Computed values

At the r²SCAN+rVV10 level, Ba2MgCl6 in No. 87 shows a theoretical band gap of 4.86 eV.
According to an optimally tuned hybrid, Be2(BO3)(HF2) in C2 has a theoretical band gap of 11.06 eV.
According to evGW0, CsAu in Pm-3m has a theoretical band gap of 2.34 eV. Measurements on CsAu (Pm-3m) find an optical gap of 2.6 eV (CsCl type, 298 K).
At the GW (G₀W₀@HSE06) level, KThTa2N5 in No. 123 (start: HSE06) shows a theoretical band gap of 0.42 eV.
According to DD-RSH-CAM with spin-orbit coupling, Rb2Sn2O3 in No. 166 has a theoretical band gap of 2.15 eV.
According to hybrid DFT (HSE06), BePdF6 in No. 85 has a theoretical band gap of 2.67 eV.
At the hybrid DFT (HSE06) level, TlCaCl3 in Pnma shows a theoretical band gap of 5.37 eV.
At the hybrid DFT (HSE06) level, zinc-blende MgSe in F-43m shows a theoretical band gap of 3.67 eV. In the lab, MgSe (F-43m) shows a band gap of 4.0 eV (zincblende).
According to DFT (r2SCAN), Na2CuAlAs2 in No. 49 has a theoretical band gap of 1.06 eV.
At the hybrid DFT (HSE06) level, BiAuTe2 in R-3m shows a theoretical band gap of 0.00 eV.
At the DFT (r2SCAN) level, CoB in No. 141 shows a theoretical band gap of 0.00 eV. In experiments on CoB (Pnma), the band gap is 0 eV (a metal, no gap).
At the DFT (r2SCAN) level, ordered BeSe0.5S0.5 in No. 115 shows a theoretical band gap of 2.98 eV.
According to r²SCAN+U, Pb4MnO5 in No. 11 has a theoretical band gap of 2.06 eV.
At the hybrid DFT (HSE06) level, NbIBr3 in No. 71 shows a theoretical band gap of 1.76 eV.
According to DFT (r2SCAN), Eu2ZnN2 in No. 139 has a theoretical band gap of 0.00 eV.
At the HSEsol level, KSr3SnCl3 in No. 221 shows a theoretical band gap of 0.57 eV.
According to DD-RSH-CAM with spin-orbit coupling, NaCuSe in No. 129 has a theoretical band gap of 1.83 eV.
At the hybrid DFT (HSE06) level, PbHfF6 in No. 225 shows a theoretical band gap of 7.12 eV.
According to hybrid DFT (HSE06), LiTlSe2 in No. 164 has a theoretical band gap of 0.75 eV.
According to hybrid DFT (HSE06), KCaAs in P63/mmc has a theoretical band gap of 1.44 eV.
According to hybrid DFT (HSE06), gamma-MoTe2 has a theoretical band gap of 0.00 eV. As measured, MoTe2 (2H (alpha), P63/mmc) has a band gap of 0.96 eV (77 K, scanning tunneling spectroscopy).
At the hybrid DFT (HSE06) level, cubic perovskite CsCaCl3 in No. 221 shows a theoretical band gap of 6.69 eV.
According to hybrid DFT (HSE06), cubic CsPbBr3 in No. 221 has a theoretical band gap of 2.13 eV.
According to hybrid DFT (HSE06), TlBa3InO5Cl2 in I4mm has a theoretical band gap of 0.75 eV.